Simulation summary

At the r2SCAN level, the (100) surface of CsPb2F5 (I4/mmm) (9.4 Å film) (remark: doubtful: the cells may differ in a second way, such as a distortion that only some of them made, so their differences needn't come from the stated change) shows a theoretical smallest direct gap of 4.896 eV. At the vdW-DF2 level, the (110) surface plane of rutile vanadium dioxide (P42/mnm) (9.6 Å film) shows a net magnetic moment of 0.3 μB per atom. At the r2SCAN+rVV10 level, the Zn_{Li} defect in Li2MnBr4 (Cmmm) (1 in 8) shows a net spin moment of the cell of 19 μB and a largest spin moment on one atom of 4.585 μB. At the r2SCAN level, Ba4AgZn (P4/mmm) shows a lattice constant a of 4.143 Å and a lattice constant c of 15.31 Å. According to r2SCAN+rVV10, Zr substituting for Ta (site 2 of 2) in Ta4GaGeC2 (P-6m2) (1 in 16) has a density of states within about 0.4 eV of the Fermi level of 0.384 states/eV per atom. According to r2SCAN, the (10-10) surface of VAl5 (P6322) (12.6 Å film) (remark: doubtful) has a theoretical band gap of 0.0 eV. According to PBEsol, the (11-20) surface plane of EuAl2Ge2 (P-3m1) (8.4 Å film) has a net magnetic moment of 1.4 μB per atom. At the HSE12s level, TlCuSe (P4/nmm) shows a theoretical band gap of 0.4 eV. In the lab, TlCuSe (P4/nmm) shows a band gap of 0.56 eV (polycrystal, doped, Arrhenius fit of Hall carrier density). At the optPBE-vdW level, Hg substituting for In in ZnIn2 (Fm-3m) (1 in 16) (remark: doubtful) shows a density of states within about 0.4 eV of the Fermi level of 0.352 states/eV per atom. According to SevenNet-0 (machine-learned potential), the (110) surface plane of WPt2Ni2 (C2/m) (9.5 Å film) has a surface energy of 2.1 J/m². At the HSE06 level, the Ni_{Ag}^{0} defect in NiAgAl2 (P4/mmm) (32-atom cell, from the pure elements) (remark: doubtful: it includes the strain energy of another functional's geometry) shows a formation energy of -0.7 eV. According to WC, the (10-11) surface plane of diyttrium carbide electride (9.1 Å film) (remark: doubtful: it includes the strain energy of another functional's geometry) has a surface energy of 1.4 J/m². At the HSE06 level, the (100) surface of BaMgGa3 (I-4m2) (6.8 Å film) shows a work function of 3.6 eV. According to HSE06, the (101) surface plane of Mg5Zn4Al4 (I4/m) (11.3 Å film) has a theoretical band gap of 0.0 eV. According to r2SCAN, the V_{Au}^{0} defect in Au2Sn3 (P63/mmc) (40-atom cell) has a mean outward shift of the defect site's first shell of neighbours of -0.156 Å and a largest shift of a host atom of 0.270 Å. According to rVV10, the Pt_{i}^{0} defect in SnPt4Se10 (P-3m1) (45-atom cell) (remark: doubtful: the cells may differ in a second way, such as a distortion that only some of them made, so their differences needn't come from the stated change) has a density of states within about 0.4 eV of the Fermi level of 0.328 states/eV per atom.